DFT results

Zr2TaNb5N5 [Pmm2] by DFT-r2SCAN → lattice constant a 4.413 Å, cell parameter along the b axis 4.435 Å, lattice constant c 8.744 Å
Sc2GaN3 [P-3m1], neutral N vacancy (V_N) (next to 3 Ga and 3 Sc), under -0.5% of biaxial strain in the (0001) plane ({111} on the underlying cubic axes), 24-atom cell by DFT-PBEsol → mean radial shift ⟨Δr⟩ of the defect's first neighbours (negative if inward) 0.043 Å, maximum atomic displacement in the host lattice 0.051 Å
CrSBr [Pmmn] by HSEsol → calculated largest energy gap near the Fermi level 1.627 eV, calculated ε(lowest unoccupied) − ε(highest occupied) 1.627 eV, max. atomic spin moment m_s 3.118 μB [measured: band gap 1.5 eV (single crystal, direct, approximate value), ordered moment 3.09 μB (orthorhombic FeOCl-type, for Cr, 1.8 K, neutron powder diffraction)]
WCo [P-6m2] by MACE-MPA-0 (machine-learned potential) → cell volume per atom 13.3 Å³ per atom
TaWS4 [P-6m2], Cl substitutional on S (Cl_S) (next to 3 Ta), 6.25% Cl by PBE+D3(BJ) → density of states N(E) averaged over approximately E_F ± 0.4 eV 0.250 states/eV per atom
ReCoB, (100) film, about 8 Å thick, with Pd for the outermost Co by DFT-PBEsol → work function Φ 5.29 eV
1T-tantalum disulfide [P-3m1], two-dimensional structure, 3 layers by DFT (LDA) → work function Φ 5.18 eV [measured: TaS2 (P-3m1): work function 5.2 eV]
ordered W0.5Mo0.5O3 [Pmn2_1], two-dimensional structure, 2 layers by r2SCAN+rVV10 → electron affinity χ 7.73 eV
Hg2ZnTe3 [C2], Cd substitutional on Hg (Cd_Hg), 1 in 8 by DFT-r2SCAN → lattice constant a 7.443 Å, cell parameter along the b axis 4.776 Å, lattice constant c 10.30 Å, average bond length at the dopant site (2 nearest neighbors) 2.783 Å, lattice volume change on a per-atom basis -1.517 %
Li2RhPtGa4 [R-3m] by DFT-PBE → density of states N(E) averaged over approximately E_F ± 0.4 eV 0.330 states/eV per atom
wurtzite zinc oxide, (10-10) slab, 8.4 Å film by PW91 → ionization potential (IP) 5.94 eV [measured: ionisation energy 7.82 eV ((10-10) face)]
Mn4Fe8CoNi3 [I4mm] by DFT-r2SCAN → total magnetic moment per atom 2.50 μB/atom
PtPd2 [P-3m1], Ru substituting for Pd (next to 12 Pd), 1 in 16 by PET-OMat-S (machine-learned potential) → energy of substitution 0.46 eV
chromium(III) oxychloride, two-dimensional structure by HSEsol → ionization potential (IP) 7.49 eV
ordered W0.5Mo0.5S1.5Te0.5 [P3m1] by rev-vdW-DF2 → lattice constant a 3.257 Å, lattice constant c 12.75 Å
In2GaP3 [Imm2], (010) surface, 6.1 Å film by HSE06@PBE → ionization potential (IP) 5.42 eV